Computed values

According to GW (G0W0@HSE06), tetragonal K2PtF4 [P4/mmm, #123] has a calculated VBM–CBM gap of 5.88 eV. According to HSE06, rhombohedral TlUS3 [R-3, #148] has a calculated VBM–CBM gap of 1.35 eV. According to PBE, B2 AuZn [Pm-3m] has a calculated VBM–CBM gap of 0.00 eV. In experiments on AuZn (Pm-3m), the band gap is 0 eV (CsCl type, a metal, no gap). At the HSE06 level, orthorhombic CsKPt3Se4 [Fdd2, #43] shows a calculated VBM–CBM gap of 2.20 eV. At the HSE06 level, Rb2VOF4 [P4mm] shows a calculated VBM–CBM gap of 3.56 eV. According to r2SCAN+rVV10, monoclinic HgV2O6 [C2/c, #15] has a calculated VBM–CBM gap of 2.14 eV. According to HSE06+D3, AgHgSBr [Pmma] has a calculated VBM–CBM gap of 2.47 eV. According to r2SCAN+rVV10, tetragonal Cs2MgI4 [I4/mmm, #139] has a calculated VBM–CBM gap of 3.23 eV. According to HSE06, rhombohedral TbScS3 [R32, #155] (remark: 4f levels left out) has a calculated VBM–CBM gap of 2.87 eV. According to r2SCAN+rVV10, Pa2O3Cl4 [C2/m] has a calculated VBM–CBM gap of 2.92 eV. At the HSE06 level, monoclinic BiMoBO6 [P2_1, #4] shows a calculated VBM–CBM gap of 4.01 eV. At the B3LYP level, monoclinic FeS2O6F2 [C2, #5] shows a calculated VBM–CBM gap of 3.94 eV. At the HSE06 level, orthorhombic BaLuAuSe3 [Cmcm, #63] shows a calculated VBM–CBM gap of 1.97 eV. At the HSE06 level, orthorhombic ZrAsTe [Immm, #71] shows a calculated VBM–CBM gap of 0.00 eV. At the HSE06 level, orthorhombic CsInI3 [Pnma, #62] shows a calculated VBM–CBM gap of 0.00 eV. According to HSE06, rhombohedral TlS [R-3m, #166] has a calculated VBM–CBM gap of 0.00 eV. Measurements on it find an optical gap of 1.0 eV (TlS II, α-NaFeO2 type, 298 K, high-pressure phase retained at ambient pressure, uncertainty 0.1 eV, optical absorption). According to HSE06, tetragonal MgIn2F4 [I4/mmm, #139] has a calculated VBM–CBM gap of 3.38 eV. At the HSE06 level, La4O4Te3I4 [P2] shows a calculated VBM–CBM gap of 1.79 eV. According to r2SCAN+U, rhombohedral BeMnO3 [R-3c, #167] has a calculated VBM–CBM gap of 1.42 eV. According to DD-r2SCANH with spin-orbit coupling, wurtz-stannite Li2CdSiS4 has a calculated VBM–CBM gap of 4.77 eV. Measurements on it find a band gap of 3.76 eV. According to HSE06, cubic Tl3TaS4 [P-43n, #218] has a calculated VBM–CBM gap of 1.91 eV. In the lab, Tl3TaS4 (I-43m) shows a band gap of 2.6 eV. At the r2SCAN level, monoclinic GdCu2MnO6 [C2/m, #12] shows a calculated VBM–CBM gap of 0.00 eV. At the PBEsol level, TlGaF4 [P4/mbm] shows a calculated VBM–CBM gap of 3.96 eV. According to r2SCAN+rVV10, hexagonal BaCaSb [P-62m, #189] has a calculated VBM–CBM gap of 0.00 eV.